First-principles data

Q: What does PET-OMat-S (machine-learned potential) give for δ′-niobium nitride [No. 194] (ε_[11-20] = +1.5%, uniaxial)?
A: The volume per atom is 11.0 Å³ per atom.
Experimentally, unstrained NbN (P63/mmc) has a volume of 10.55 Å³/atom (diffraction).

Q: What does PET-OMat-S (machine-learned potential) give for MnPt₇ [No. 139]?
A: The volume per atom is 15.4 Å³ per atom.

Q: What does r2SCAN+rVV10 give for tetragonal hafnium oxide?
A: The volume per atom is 10.8 Å³ per atom.
Experimentally, HfO2 (P21/c) has a volume of 11.53 Å³/atom (diffraction).

Task: estimate the r2SCAN+D3(BJ) result for orthorhombic benzene (C₆H₆) (+0.75% equibiaxial strain in (010)).
Answer: volume per atom 9.3 Å³ per atom
When unstrained C6H6 (Pbca) is measured, the volume is 10.30 Å³/atom (150 K, diffraction).